NbBe4 (space group #139)
functional: r2SCAN meta-GGA
cell volume per atom: 10 Å³ per atom

Ta2P4O15 (space group #4)
functional: r2SCAN meta-GGA
cell volume per atom: 14 Å³ per atom

HfV2O6 (space group #60)
functional: r²SCAN+U
cell volume per atom: 10 Å³ per atom

CaCu5-type ThFe5
functional: r2SCAN meta-GGA
cell volume per atom: 15 Å³ per atom
measured: volume 15.34 Å³/atom (diffraction)